r2SCAN predicts that a (110) film of CuAu5Sn4 (about 12 Å thick, with silicon in place of the outermost tin) has a DOS near EF (about ±0.2 eV) of 0.402 states/eV per atom.
r²SCAN+D3(BJ)-ATM predicts that a neutral vacant nitrogen site in Zr6NO2 (space group Pnnm) (vs. pure elements, 36 atoms/cell) has a defect formation energy of 4.04 eV.
PBEsol+DMFT predicts that ScIn2CrO6 (space group R3) has a largest long-lived d-shell local moment in the paramagnetic state of 2.937 Bohr magnetons and a largest instantaneous d-shell magnetic moment of 3.067 Bohr magnetons.
r2SCAN gives chlorine substituting for sulfur in CuAlSTe (space group I212121) (1 of 8 replaced) a cell length a of 5.777 Å, a cell length b of 5.792 Å, a cell length c of 11.08 Å, a mean dopant-site bond length (CN = 4) of 2.845 Å and a ΔV_atom/V_atom of 2.483 %.
TASK gives LiMgWPd9 (space group I4/mmm) a DOS near EF (about ±0.4 eV) of 0.672 states/eV per atom.
r²SCAN+rVV10 gives YCuBC (space group P4/nmm) a DOS near EF (about ±0.2 eV) of 0.250 states/eV per atom.
HSE06 gives the (110) facet of NiAlGe (space group F-43m) (film 3.9 angstroms in thickness) (remark: doubtful) a work function Φ of 4.74 eV.
r2SCAN predicts that nitrogen substituting for arsenic (6-fold site) in tungsten diarsenide (space group C2/m) (1 of 24 replaced) has a DOS near EF (about ±0.4 eV) of 0.383 states/eV per atom.
PBEsol gives Fe3Co7 (space group P-6m2) (remark: doubtful) a DOS near EF (about ±0.4 eV) of 1.405 states/eV per atom, a spin polarization near the Fermi level of -7.43 % and a largest local magnetic moment (spin contribution) of 1.618 Bohr magnetons.
HSE12 gives selenium substituting for gallium in zinc-blende gallium monophosphide (space group F-43m) (dopant: Se, 6.25%) (remark: doubtful) a theoretical max. energy gap near EF of 0.817 eV. When undoped GaP (F-43m) is measured, the band gap is 2.26 eV (300 K).
r2SCAN gives tantalum substituting for niobium (12-fold site) in Nb5Te4 (space group I4/m) (1 of 15 replaced) a cell length a of 10.37 Å, a cell length c of 3.718 Å, a mean dopant-site bond length (CN = 12) of 2.964 Å and a ΔV_atom/V_atom of 0.020 %.
LDA gives the (100) surface of NpAu2Si2 (space group I4/mmm) (4.2 Å film) a magnetic moment of 0.81 Bohr magnetons per atom.
SG4 predicts that the (110) facet of InNiSb (space group F-43m) (film 6.6 angstroms in thickness) has a DOS near EF (about ±0.2 eV) of 0.653 states/eV per atom.
r2SCAN predicts that the (10-10) facet of hexagonal nickel sulphide (film 8.8 angstroms in thickness) has an avg. NN distance rNN of 2.325 Å, a slab thickness between the outermost nuclei of 7.802 Å and a shortest interatomic distance of 2.312 Å.
HSE06 predicts that the (100) facet of K2CdGeSe4 (space group I-4) (film 11.3 angstroms in thickness) has a theoretical Eg^dir of 2.535 eV.
r2SCAN predicts that ZrTi2PdNi3P4 (space group Pm) has a DOS near EF (about ±0.4 eV) of 0.400 states/eV per atom and a ΔH_mix relative to Zr3PdNi3P4 (Pm) and Ti3PdNi3P4 (Pm) of 16.49 meV/atom.